Computed values

rock-salt AgCl [Fm-3m]
functional: PBE0@PBE
computed band gap: 3.11 eV
experiment: band gap 3.28 eV

β-Ga2O3 [C2/m], (100) surface, 18.2 Å film
functional: GGA-PBE
CBM depth below vacuum: 5.01 eV
experiment: electron affinity 4 eV (single crystal, (100) face, photoemission spectroscopy)

B6P [R-3m], sulfur dopant on a phosphorus site, 1 of 4 replaced
functional: PW91
computed max. energy gap near E_F: 1.193 eV
computed E_LUMO − E_HOMO: 0.000 eV
experiment: undoped B6P (boron carbide type, R-3m): band gap 3.3 eV (300 K, indirect, E perpendicular to c, optical absorption)

GeSi4Sn [Cm]
functional: GGA-PBEsol
remark: doubtful: the gap is so narrow that the bands may be inverted
electron effective mass: 0.26 mₑ

Br2Cd, gold dopant on a cadmium site in a sheet, 1 of 12 replaced
functional: GGA-PBE
total spin magnetic moment of the cell: 1 Bohr magnetons
highest spin magnetic moment among all atomic sites: 0.373 Bohr magnetons

Ga7HgAs8 [Cm], close pair
functional: GGA-PBEsol
remark: doubtful: it includes the strain energy of another functional's geometry
defect pairing energy (negative when pairing is favourable): 0.116 eV

wolframite InO4Ta(001) surface [P2/c], 5.2 Å thick film
functional: GGA-PBE
surface energy: 1.10 J m⁻²

Pt2GeSi [Pmn21], (100) surface, 7.2 Å film
functional: GGA-PBEsol
computed band gap: 0.00 eV

orthorhombic perovskite GaLaO3
functional: GGA-PBEsol
computed E_g^dir: 3.784 eV
experiment: band gap 4.4 eV

HfSi2Zr(010) surface [Pmc21], 15.9 Å thick film
functional: r²SCAN
density of states N(E) averaged over approximately E_F ± 0.2 eV: 0.541 states/eV per atom

wurtzite MgSe
functional: LDA
G_VRH: 14.52 GPa
Hill Young's modulus E_H: 39.71 GPa
C11: 71.63 GPa
C12: 43.08 GPa
C13: 37.94 GPa
C33: 67.62 GPa

HfO2 [P42/nmc]
functional: WC
computed E_g^dir: 4.538 eV
experiment: HfO2 (monoclinic, P21/c): smallest direct gap 5.61 eV (powder, 300 K, diffuse reflectance)

Sb2SSeTe [R3m], sheet, 2 layers
functional: r²SCAN+D4
remark: doubtful
CBM depth below vacuum: 4.45 eV

Fe2NiPt(110) surface [Pmmm], 8.5 Å thick film
functional: GGA-PBEsol
density of states N(E) averaged over approximately E_F ± 0.2 eV: 0.882 states/eV per atom
degree of spin polarisation around E_F: -57.79 %
highest spin magnetic moment among all atomic sites: 2.861 Bohr magnetons

Ca4Sb2Se [P-6m2], Sn substituting for Sb, 25% Sn
functional: GGA-PBEsol
a-axis length: 5.011 Å
lattice parameter c: 10.95 Å
average distance from the impurity site to the 3 nearest atoms: 3.067 Å
change in cell volume per atom: 0.151 %

AsMn4Sb3 [P-6m2]
functional: PW91
remark: doubtful: it includes the strain energy of another functional's geometry
heat of formation: -0.04 eV per atom

HfGeO4 [I41/a], Al substituting for Ge, 25% Al
functional: GGA-PBE
a-axis length: 4.894 Å
lattice parameter c: 10.55 Å
average distance from the impurity site to the 4 nearest atoms: 1.813 Å
change in cell volume per atom: -0.217 %

MoSTe3W [P3m1], neutral sulfur vacancy, pure-element reservoirs, 24-atom supercell
functional: r²SCAN
remark: doubtful: it includes the strain energy of another functional's geometry
defect formation energy: 3.50 eV

α-LiFeO2-type InLiO2(001) surface, 7.1 Å thick film
functional: PBE+D3(BJ)
remark: doubtful: it includes the strain energy of another functional's geometry
surface energy: 1.08 J m⁻²

Mo3ReS8 [Cm], atomically thin sheet, thickness of 2 layers
functional: r²SCAN+rVV10
density of states N(E) averaged over approximately E_F ± 0.2 eV: 0.348 states/eV per atom

InO8Sc3Zn2 [Cm]
functional: PBE0
computed max. energy gap near E_F: 4.770 eV
computed E_LUMO − E_HOMO: 4.770 eV

K4P2Zn [R-3m], +3% biaxial strain in the (0001) plane, indexed on the ordered cell
functional: GGA-PBEsol
a-axis length: 5.745 Å
lattice parameter c: 25.66 Å
experiment: unstrained K4P2Zn (R-3m): a = 5.664, c = 26.101 Å (diffraction)

ScAuGa [P63mc], (11-20) surface, 8.9 Å film
functional: GGA-PBE
E_vac − E_F: 4.34 eV

HgZnTe2 [P-4m2], In substituting for Zn, 25% In
functional: GGA-PBE
a-axis length: 4.593 Å
lattice parameter c: 6.564 Å
average distance from the impurity site to the 4 nearest atoms: 2.893 Å
change in cell volume per atom: 4.820 %